First-principles data

As measured, LaCuOS (P4/nmm) has an optical gap of 3.14 eV (tetragonal, direct). Within DD-r2SCANH with spin-orbit coupling, LaCuOS (P4/nmm, No. 129) (at the r2SCAN geometry) is found to have a computed smallest direct band-gap energy E_g,dir of 3.08 eV.

In the lab, MoO2 (P21/c) shows a = 5.611, b = 4.856, c = 5.628 Å (monoclinic, on the paper's own axes). monoclinic MoO2 was studied in r2SCANh, where its unit-cell parameter a equals 5.534 Å, its unit-cell parameter b equals 4.857 Å, its c-axis length equals 5.623 Å and its β equals 119.77 deg.

Within r2SCAN0, CoPS3 (C2/m) is found to have an enthalpy of formation of -0.66 eV/atom.

Ta2AlC MAX phase (P63/mmc) was studied in optB88-vdW, where its V/N equals 14.4 A^3/atom.

In the lab, B4C (R-3m) shows a bulk modulus of 255 GPa. B4C (Cm, No. 8) was studied in HSEsol, where its incompressibility equals 256 GPa.

V2AlC MAX phase (P63/mmc, No. 194) was studied in r2SCAN-L, where its V/N equals 11.8 A^3/atom.

Measurements on CuAlO2 (R-3m) find an electronic permittivity of 5.1 (single crystal, in the basal plane, fit to refractive-index dispersion from interference fringes). delafossite CuAlO2 (R-3m, No. 166) was studied in r2SCAN, where its ion-clamped dielectric constant equals 5.22.

Measurements on VPt2 (Immm) find a volume of 14.39 Å³/atom (diffraction). Within PBEsol, MoPt2-type VPt2 (Immm) is found to have a V/N of 14.2 A^3/atom.

In experiments on Tl3AsSe3 (R3m), the C33 is 37.2 GPa (acoustic velocity) and the C44 is 8.15 GPa (acoustic velocity). Tl3AsSe3 (R3m, No. 160) was studied in r2SCAN+D3, where its stiffness matrix element C33 equals 32.0 GPa, its stiffness matrix element C44 equals 7.9 GPa and its stiffness matrix element C66 equals 7.4 GPa.

As measured, SrMgSnSe4 (Fdd2) has a volume of 28.47 Å³/atom (293 K, diffraction). SrMgSnSe4 (Fdd2, No. 43) was studied in PBE+D3, where its V/N equals 28.1 A^3/atom.

Ba2YCu4O8 (Cmmm) was studied in revPBE+D3, where its enthalpy of formation equals -1.59 eV/atom.

In the lab, AlAs (F-43m) shows a volume of 22.67 Å³/atom (diffraction). Within r2SCAN-L, cubic AlAs is found to have a V/N of 22.9 A^3/atom.

In experiments on YbPO4 (I41/amd), a = 6.824, c = 5.98 Å (zircon). zircon-type YbPO4 was studied in rVV10, where its unit-cell parameter a equals 6.907 Å and its c-axis length equals 6.083 Å.

Within PBEsol, RuO2 (P42/mnm, No. 136) is found to have a magnetization M of 0.00 μB/atom.

RbSn2Br5 (I4/mcm, No. 140) was studied in r2SCAN+rVV10, where its cohesive energy equals 3.06 eV/atom.

Experiment gives Na2Te (Fm-3m) a formation enthalpy of -84 kcal/mol (298 K). antifluorite Na2Te was studied in PBEsol, where its enthalpy of formation equals -0.90 eV/atom.

Na3MoO4Cl (P4/nmm, No. 129) (at the r2SCAN geometry) was studied in HISS, where its computed VBM–CBM gap equals 6.60 eV.

Within r2SCAN+D3, α-MnMoO4 (remark: D3 may have made this false; in its own antiferromagnetic order) is found to have a magnetization M of 0.00 μB/atom.

As measured, ZnIn2Te4 (I-4) has a smallest direct gap of 1.87 eV (reflectivity). defect chalcopyrite ZnIn2Te4 was studied in PBE0, where its computed smallest direct band-gap energy E_g,dir equals 2.32 eV.

Mn2O3 (Pbca, No. 61) was studied in BLYP (remark: in its own antiferromagnetic order), where its magnetization M equals 0.00 μB/atom.

In experiments on CaZrO3 (Pnma), the formation enthalpy is -1766.9 kJ/mol (perovskite, 298.15 K). Within LAK, lakargiite (CaZrO3) is found to have an enthalpy of formation of -3.61 eV/atom.

benitoite-type BaTiSi3O9 was studied in PBE, where its stiffness matrix element C33 equals 204 GPa, its stiffness matrix element C44 equals 54.2 GPa and its stiffness matrix element C66 equals 57.4 GPa.

As measured, Co (P63/mmc) has an ordered moment of 1.71 μB (powder, for Co). hcp Co (P63/mmc) was studied in HSEsol, where its μ_spin(Co) equals 2.04 μB.

In experiments on Er (P63/mmc), the ordered moment is 9 μB (hcp, for Er, neutron diffraction). Er (P63/mmc) was studied in PBEsol (remark: 4f moments left out), where its μ_spin(Er) equals 0.00 μB.